1. Ru1 Si1 Sm1 [#129]: TPSS calculated energy gap 0.00 eV
2. Ge2 O6 Sn1 [#21]: PBEsol0 calculated energy gap 4.96 eV
3. Ag2 Ni3 Sn2 [#12], +1.5% [010] uniaxial strain: WC calculated energy gap 0.00 eV
4. cubic perovskite SZO: DFT (PBE) calculated energy gap 3.31 eV
5. Cu4 F1 N1 [#215]: PBE0 calculated energy gap 1.86 eV
6. ordered Sn₀.₃Ge₀.₄Si₀.₃ [#8], biaxial ε_∥ = +1.6%, (100) plane: optB88-vdW calculated energy gap 0.00 eV
7. O6 Pb2 Sn1 Ti1 [#123]: mBJ calculated energy gap 2.42 eV
8. ordered W₀.₅Mo₀.₅Se₂, 2D form: hybrid DFT (HSE06) calculated energy gap 1.90 eV
9. C1 Ge1 Si4 [#156]: RPBE calculated energy gap 0.00 eV
10. MnS (manganese(II) sulfide) [#36], +1.5% [100] uniaxial strain: DFT-LDA calculated energy gap 0.80 eV
11. ordered Si₀.₈₇₅Ge₀.₁₂₅ [#8]: HSE06@PBE calculated energy gap 0.90 eV
12. CdSnO₃ (cadmium metastannate) [#155]: PBE+D3(BJ) calculated energy gap 0.21 eV [measured: CdSnO3 (perovskite): band gap 3.0 eV]
13. Bi2 Ge1 Te4, 2D form: DFT (PBE) calculated energy gap 0.32 eV
14. F6 In1 Sc1 Tl2 [#225]: DFT (PBEsol) calculated energy gap 1.78 eV
15. Ga3PAs2 [P3m1], -3% uniaxial strain along [1-100]: HSE06@PBE calculated energy gap 1.27 eV
16. beta-zirconium nitride chloride: r²SCAN+D3(BJ) calculated energy gap 2.06 eV [measured: band gap 2.5 eV]
17. ordered Si₀.₅Ge₀.₅ [#8]: DFT (PBEsol) calculated energy gap 0.35 eV [measured: Si0.5Ge0.5 (alloy, amorphous): optical gap 1.45 eV (film, hydrogenated a-Si,Ge:H, about 50 at.% Ge, glow discharge, Tauc plot)]
18. 2H-tungsten diselenide, biaxial ε_∥ = -1%, (0001) plane: GW (G0W0@LDA) (remark: doubtful) calculated energy gap 1.16 eV [measured: WSe2 (P63/mmc): band gap 1.2 eV (n-type)]
19. CdZnS2 [P3m1], +4.5% biaxial strain in the (0001) plane: HSE06@PBE calculated energy gap 2.12 eV
20. O5 Sb1 Ta1 [#107], at a pressure of 6 GPa: DFT (PBE) calculated energy gap 1.99 eV
21. BPS₄ (boron thiophosphate) [#23], biaxial ε_∥ = +3.6%, (001) plane: HSE06@PBE calculated energy gap 3.15 eV [measured: unstrained BPS4 (alloy, Ibam): band gap 3.3 eV (UV-vis-NIR spectroscopy)]
22. ordered Sn₀.₂₅Ge₀.₇₅O₂ [#12], +0.5% [001] uniaxial strain: DFT (PBEsol) (remark: doubtful: the cell may not be fully relaxed) calculated energy gap 1.54 eV
23. orthorhombic magnesium germanium nitride [#33], +3% [010] uniaxial strain: HSE06@PBE calculated energy gap 3.94 eV [measured: MgGeN2 (Pna21): band gap 4.28 eV (film, optical transmittance)]
24. LiFePO₄ (LFP) [#82]: DFT (r2SCAN) calculated energy gap 1.07 eV
25. Ga2AlP3 [P3m1], +2% biaxial strain in the (0001) plane, other dimensions held: PBE+D3(BJ)+SOC calculated energy gap 1.57 eV
26. Se1 Te1 W1, 2D form: hybrid DFT (HSE06) calculated energy gap 1.75 eV
27. Cs1 K1 Mg1 Se2 [#115], lattice parameters set to CsKMgTe₂ values: PBEsol+SOC calculated energy gap 0.86 eV
28. YNbO₄ (yttrium niobate) [#13], biaxial ε_∥ = +1%, (010) plane: HSE06@PBE calculated energy gap 5.39 eV [measured: unstrained YNbO4 (monoclinic fergusonite, C2/c): band gap 4.56 eV (powder, 300 K, diffuse reflectance)]
29. Ge3Si3N8 [P-6]: DFT (PBE) calculated energy gap 3.00 eV
30. AlGa3N4 [Cc]: HSE06@PBE calculated energy gap 3.75 eV [measured: Al0.25Ga0.75N (alloy, amorphous): optical gap 4.1 eV (film, from transmission cutoff near 300 nm, UV-visible transmission)]
31. AlBN2 [P-3m1]: hybrid DFT (HSE06) calculated energy gap 3.41 eV
32. GeO₂ (germania) [#137]: PBE+D3(BJ) calculated energy gap 2.13 eV [measured: GeO2 (rutile, P42/mnm): band gap 4.68 eV (10 K, optical absorption)]